Within PET-MAD-S 1.6 (machine-learned potential), RbK₂H₂F (I4/mmm) (+1.5% biaxial strain in the (001) plane, other dimensions held) is found to have a total energy per atom referenced to zero strain of 1.556 meV/atom and an average in-plane normal stress (+ tensile, − compressive) of 0.719 GPa.
Within N12, TiPd2 (I4/mmm) is found to have a density of electronic states g(E) within roughly 0.2 eV on either side of the Fermi level of 0.708 states/eV per atom and a mean magnitude of the group velocity on the Fermi surface of 3.095 10⁵ m/s.
HfNb₂Mo₃N₆ (P312) was studied in DFT-PBEsol, where its C33 equals 786.0 GPa, its C44 equals 261.9 GPa, its νH equals 0.253, its polycrystalline longitudinal sound velocity equals 7.867 km/s, its isotropic aggregate VS equals 4.523 km/s and its θD from the mean sound velocity equals 686.2 K.
CuGeSiP₃ (Cm) was studied in DFT-PBEsol, where its minimum optical phonon frequency ω_min at the Γ point (imaginary modes negative) equals 78.66 1/cm, its κl,avg (300 K) equals 28.83 W/mK and its average lattice thermal conductivity of the isotopically pure crystal at 300 K equals 29.72 W/mK.
AgCuIn2Te4 (I-4) was studied in DFT-r2SCAN, where its length of lattice vector a equals 6.355 Å, its unit cell dimension c equals 12.73 Å, its density equals 5.886 g cm⁻³ and its average nearest-neighbour interatomic distance equals 2.674 Å.
Mg3Zn3SnO8 (C2/m) was studied in SevenNet-l3i5 (machine-learned potential), where its minimum optical phonon frequency ω_min at the Γ point (imaginary modes negative) equals 52.61 1/cm.
Within vdW-DF-C09, MgTiNi₄ (F4̄3m) (on the lattice of MgHfNi4) is found to have a density of electronic states g(E) within roughly 0.2 eV on either side of the Fermi level of 0.757 states/eV per atom.
SrPbAlNbO₆ (F4̄3m) was studied in OFR2 (remark: doubtful), where its directional harmonic mean hole mass ⟨1/mh*⟩⁻¹ equals 0.971 m₀.
GdNiAs (P6₃/mmc) was studied in DFT-HSE06, where its calculated electronic band gap equals 0.00 eV.
Within DFT-HSE06, BaCaSe₂O₆ (R3̄) (remark: without LO-TO splitting) is found to have a maximum zone-center phonon frequency (no LO-TO splitting) of 827 1/cm.
Within DFT-PBEsol, RuB (P63/mmc) is found to have a density of electronic states g(E) within roughly 0.2 eV on either side of the Fermi level of 0.248 states/eV per atom, a mean magnitude of the group velocity on the Fermi surface of 6.863 10⁵ m/s, an arithmetic mean of the Voigt and Reuss shear moduli of 219.6 GPa, a VRH-averaged elastic modulus E of 539.3 GPa, a total energy with respect to the P6̄m2 structure of 77.56 meV/atom and a νH of 0.228.
In the lab, unstrained HgS (F-43m) shows a volume of 25.05 Å³/atom (diffraction). beta-mercury sulfide (+1% biaxial strain in the (001) plane) was studied in LDA+SOC, where its V/N equals 24.4 Å^3/atom.